| Formula | Space group | System | expt. | Functional | Remark | Result |
|---|---|---|---|---|---|---|
| CoHfLaSi | P2_1/m, no. 11 | - | - | r²SCAN | - | mean atomic volume 20.4 Å³/atom |
| IrFeV2 | P4/nmm, no. 129 | - | - | r²SCAN | the magnetic order is undecided | maximum on-site magnetic moment 2.83 μB; μ0M 0.00 T; abs((N_↑ − N_↓)/(N_↑ + N_↓)) at EF 0.00 % |
| BiRuF7 | P-1 | - | - | r2SCAN+rVV10 | - | theoretical density 5.78 g/cm³; decomposition energy (negative if stable) -2 meV atom⁻¹; cohesive energy 3.99 eV per atom |
| Ti6AlC4 | Cmcm | - | - | r²SCAN | - | incompressibility 191 GPa |
| MoFe2O6 | Pbcn, no. 60 | - | - | r²SCAN | - | formation energy per atom -1.85 eV per atom |
| Ni2O | Imma, no. 74 | - | - | r2SCAN+U | - | theoretical density 6.84 g/cm³; electronic density of states at the Fermi level N(EF) 0.25 per eV per atom |
| K3Tc2O4F3 | I4/mmm | - | - | r²SCAN | - | shear elastic modulus 47 GPa; modulus of elasticity 122 GPa |
| MoRuPdO6 | P-1, no. 2 | - | - | r²SCAN | - | mean atomic volume 11.8 Å³/atom |
| Ni5CaN4 | P-4m2, no. 115 | - | - | r²SCAN | - | formation energy per atom -0.03 eV per atom |
| WNbGaO6 | P-42_1m, no. 113 | - | - | r²SCAN | - | magnetic moment 0.00 μB per atom |
| OsRe8Ge | Amm2, no. 38 | - | - | a learned potential, on a structure that the potential relaxed and DFT didn't | - | volume of the MLFF-optimized structure without DFT optimization 14.49 Å³/atom; E_f (MLIP energy and geometry, not DFT-relaxed) 0.037 eV per atom; machine-learned force field energy above the hull of competing phases (MLFF-optimised geometry, not optimised by DFT) 66 meV atom⁻¹ |
| ZrScThP2ON | R3m, no. 160 | - | - | HSE | - | computed Eg 0.96 eV |
| SnAuV5Nb | Pmm2, no. 25 | - | - | r²SCAN | the magnetic order is undecided | magnetic moment 0.14 μB per atom |
| HfNa2S3 | C2/m, no. 12 | - | - | r²SCAN | - | computed Eg^dir 2.60 eV |
| TiV2O4 | P-3m1 | - | - | r2SCAN+U | - | magnetization allowing for noncollinear spins 0.00 T; net magnetic moment per magnetic atom with unconstrained spin directions 0.00 μB |
| Fe2SBr2 | Cm, no. 8 | - | - | r2SCAN+rVV10 | - | magnetic energy difference ΔE = E_other − EFM (lowest-energy other order) -112 meV per magnetic atom |
| NiWP | P-62m, no. 189 | - | - | GGA-PBEsol | - | shear elastic modulus 98 GPa; modulus of elasticity 264 GPa |
| Sc2BiF3 | Cmcm, no. 63 | - | - | r2SCAN+rVV10 | - | mean atomic volume 17.3 Å³/atom |
| Mn2TiO4 | P-3m1 | - | Mn2TiO4 (Fd-3m): volume 11.67 Å³/atom (diffraction) | r2SCAN+U | - | mean atomic volume 12.5 Å³/atom |
| ZnCo | Pmma, no. 51 | - | - | r²SCAN | - | theoretical density 8.60 g/cm³; decomposition energy (negative if stable) 89 meV atom⁻¹; cohesive energy 3.07 eV per atom; electronic density of states at the Fermi level N(EF) 0.67 per eV per atom |
| AuBiCeSrO6 | P2/m, no. 10 | - | - | r²SCAN | with spin-orbit coupling | decomposition energy (negative if stable) 87 meV atom⁻¹ |
| CrRuO4 | I41md | - | - | HSE | - | mean atomic volume 10.0 Å³/atom |
| (111) NiFe surface | Fd-3m, no. 227 | - | - | GGA-PBEsol | - | specific surface energy 2.28 J m-2 |
| W2MgO6 | C2/m, no. 12 | - | - | r2SCAN+U | - | theoretical density 7.35 g/cm³ |
| Ir3SbO8 | Immm, no. 71 | - | - | r²SCAN | - | incompressibility 269 GPa |
| Pt4Si | P63/mmc | - | - | r²SCAN | - | formation energy per atom -0.19 eV per atom |
| MnCo2B | Immm | (112) surface | - | r²SCAN | perhaps lowered by a distortion | specific surface energy 1.70 J m-2 |
| (10-11) HgK4P2 surface | R-3m, no. 166 | - | - | r2SCAN+rVV10 | - | specific surface energy 0.27 J m-2 |
| InSb-IV | Cmcm, no. 63 | - | InSb (F-43m): cohesive energy 2.78 eV per atom (enthalpy of atomisation), formation enthalpy -30.5 kJ/mol (298.15 K) | the RPA on formation and cohesion (on r2SCAN's orbitals) | - | cohesive energy in the random-phase approximation 2.64 eV per atom; compound formation energy from RPA total energies -0.04 eV per atom |
| ZnGe2Sb2 | C2/m | - | - | r2SCAN+rVV10 | - | formation energy per atom 0.02 eV per atom |
| Os3Ru6Ti7Sb4 | R3m, no. 160 | - | - | r²SCAN | - | incompressibility 209 GPa |
| Zn2Mn3Ge5 | P2_1/m, no. 11 | - | - | r²SCAN | - | mean atomic volume 16.3 Å³/atom |